Simulation summary

NaV2F6 (space group P42/mnm)
functional: r2SCAN+U
total magnetic moment per atom: 0.56 μ_B/atom

SnMoSiO7 (space group P1, no. 1)
functional: r2SCANh
total magnetic moment per atom: 0.00 μ_B/atom

Ba2SrZr2O7 (space group Cc)
functional: DFT-r2SCAN
total magnetic moment per atom: 0.00 μ_B/atom

ScRhPdSb (space group F-43m, no. 216)
functional: DFT-r2SCAN
total magnetic moment per atom: 0.00 μ_B/atom

CsCuHg2S3 (space group P42/mmc)
functional: DFT-r2SCAN
total magnetic moment per atom: 0.00 μ_B/atom

AgAuSe (space group Pnma, no. 62)
functional: r2SCAN+rVV10
total magnetic moment per atom: 0.00 μ_B/atom

Fe3CoP2 (space group Pmc21, no. 26)
functional: DFT-r2SCAN
total magnetic moment per atom: 0.88 μ_B/atom

LiAuIn2Se4 (space group C2/m, no. 12)
functional: r2SCAN+rVV10
total magnetic moment per atom: 0.00 μ_B/atom

NaV2WO8 (space group P2, no. 3)
functional: r2SCAN+U
remark: the magnetic order is undecided
total magnetic moment per atom: 0.08 μ_B/atom

Ba2CO4 (space group Pnma, no. 62)
functional: DFT-r2SCAN
total magnetic moment per atom: 0.00 μ_B/atom

BaCu2Se2 (space group Pnma)
functional: DFT-PBE
total magnetic moment per atom: 0.00 μ_B/atom

Ag2RuTaO6 (space group R-3)
functional: DFT-r2SCAN
total magnetic moment per atom: 0.00 μ_B/atom

Ba2ZnAlSi2 (space group P-6m2, no. 187)
functional: DFT-r2SCAN
total magnetic moment per atom: 0.00 μ_B/atom

CsHgI3 (space group Pnma, no. 62)
functional: r2SCAN+rVV10
total magnetic moment per atom: 0.00 μ_B/atom

MgBe3Si4N8 (space group P21, no. 4)
functional: DFT-PBEsol
total magnetic moment per atom: 0.00 μ_B/atom

LiHo(CN2)2 (space group C2/m, no. 12)
functional: DFT-r2SCAN
remark: 4f moments left out
total magnetic moment per atom: 0.00 μ_B/atom

antiperovskite Fe3RhN (space group Pm-3m)
functional: r2SCAN+rVV10
total magnetic moment per atom: 1.92 μ_B/atom
experiment: saturation moment per atom 1.66 μB (powder, saturation magnetisation)

Hf2TeS3 (space group P-3m1)
functional: rev-vdW-DF2
total magnetic moment per atom: 0.00 μ_B/atom

CuMo2Cl7 (space group P-1, no. 2)
functional: DFT-r2SCAN
total magnetic moment per atom: 0.00 μ_B/atom

NbVNi (space group R-3m, no. 166)
functional: DFT-r2SCAN
remark: the magnetic order is undecided
total magnetic moment per atom: 0.18 μ_B/atom

ScPt2InAl (space group P42/mnm, no. 136)
functional: DFT-r2SCAN
total magnetic moment per atom: 0.00 μ_B/atom

Ba6NiSnGe (space group Immm, no. 71)
functional: DFT-PBE
total magnetic moment per atom: 0.00 μ_B/atom

LuCrOSe2 (space group C2/m, no. 12)
functional: DFT-r2SCAN
remark: the magnetic order is undecided
total magnetic moment per atom: 0.60 μ_B/atom

NaBa2IO6 (space group Fm-3m)
functional: DFT-HSE06
total magnetic moment per atom: 0.00 μ_B/atom

Sc2TiPdPt4 (space group P4/mmm, no. 123)
functional: DFT-PBE
total magnetic moment per atom: 0.00 μ_B/atom

Cu2CoMnS4 (space group I-42m, no. 121)
functional: DFT-r2SCAN
remark: the magnetic order is undecided
total magnetic moment per atom: 0.38 μ_B/atom

elemental selenium (space group Pm-3m, no. 221)
functional: DFT-PBE
total magnetic moment per atom: 0.00 μ_B/atom

MgCdTe2 (space group Pmc21, no. 26)
functional: r2SCAN+rVV10
total magnetic moment per atom: 0.00 μ_B/atom

NaVI3 (space group R3c, no. 161)
functional: r2SCAN+U+rVV10
total magnetic moment per atom: 0.60 μ_B/atom

GdReO4I2 (space group C2221)
functional: DFT-r2SCAN
total magnetic moment per atom: 0.00 μ_B/atom

Pb3Bi2Te6 (space group R-3m, no. 166)
functional: DFT-r2SCAN
total magnetic moment per atom: 0.00 μ_B/atom

RbBeNbO4 (space group P63, no. 173)
functional: DFT-r2SCAN
total magnetic moment per atom: 0.00 μ_B/atom